orthorhombic BaAuRuO<sub>5</sub> (space group No. 74), double counting: following, kelvin: 600 by PBEsol+DMFT at 600 K → magnetic-ion character at the poorer band edge in DMFT, set to 0 if gapless or if a wide band determines the gap 0.0 %
hexagonal GaO (space group No. 194) by hybrid DFT (HSE06) → total magnetic moment per atom 0.00 μB per atom
Ba4CaZr3O11 (space group Amm2) by DFT (r2SCAN) → ΔH<sub>f</sub> -3.37 eV atom⁻¹
tetragonal Mn<sub>5</sub>Co<sub>3</sub>As<sub>2</sub> (space group No. 131) by DFT (r2SCAN) → site magnetic moment (max.) 3.85 Bohr magnetons, saturation magnetic polarisation J<sub>s</sub> 0.00 T, abs(P(E<sub>F</sub>)) 0.0 %, magnetic energy difference ΔE = E<sub>other</sub> − E<sub>FM</sub> (lowest-energy other order) -139 meV per magnetic atom
EuO (space group Fm-3m) by DFT (PBE) → average volume per atom 16.2 A^3/atom [experiment: volume = 17.01 Å³/atom (diffraction)]
triclinic GdZrTeI<sub>5</sub> (space group No. 1) by DFT (r2SCAN) → ρ 4.88 g cm⁻³, decomposition energy ΔE<sub>d</sub> (compound minus competing phases) 55 meV/atom, atomization energy per atom 3.58 eV atom⁻¹
hexagonal YbCdSi (space group No. 194) by DFT (r2SCAN) → shear modulus 37 GPa, elastic modulus (E) 91 GPa
hexagonal LiGaSn (space group No. 186) by DFT (r2SCAN) → ρ 5.10 g cm⁻³, decomposition energy ΔE<sub>d</sub> (compound minus competing phases) 39 meV/atom, atomization energy per atom 2.83 eV atom⁻¹, density of states at the Fermi level 0.099 per eV per atom
trigonal MgIn<sub>2</sub>S<sub>4</sub> (space group No. 156) by DFT (r2SCAN) → ΔH<sub>f</sub> -0.96 eV atom⁻¹
orthorhombic Ca<sub>2</sub>Pd<sub>4</sub>GeAs (space group No. 31) by DFT (PBEsol) → constant-volume pressure rise per kelvin at room temperature from DFT-PBEsol 4.37 MPa/K
Ce2RuAl3 (space group R-3m) by DFT (PBE) → ρ 6.55 g cm⁻³, decomposition energy ΔE<sub>d</sub> (compound minus competing phases) 47 meV/atom, atomization energy per atom 4.79 eV atom⁻¹, density of states at the Fermi level 1.64 per eV per atom
chalcopyrite AgAlS<sub>2</sub> by r2SCANh → ΔH<sub>f</sub> -0.95 eV atom⁻¹
MoFeSm2O6 (space group No. 14) by hybrid DFT (HSE06) (remark: 4f levels left out) → computed smallest direct gap 1.36 eV
AuInSe2 (space group Ibam) by hybrid DFT (HSE06) → computed band-gap energy 2.10 eV
Cs2KOsO6 (space group Fmm2) by DFT (r2SCAN) → ρ 5.25 g cm⁻³, atomization energy per atom 4.18 eV atom⁻¹
orthorhombic CsRbTe (space group No. 62) by hybrid DFT (HSE06) → computed band-gap energy 2.80 eV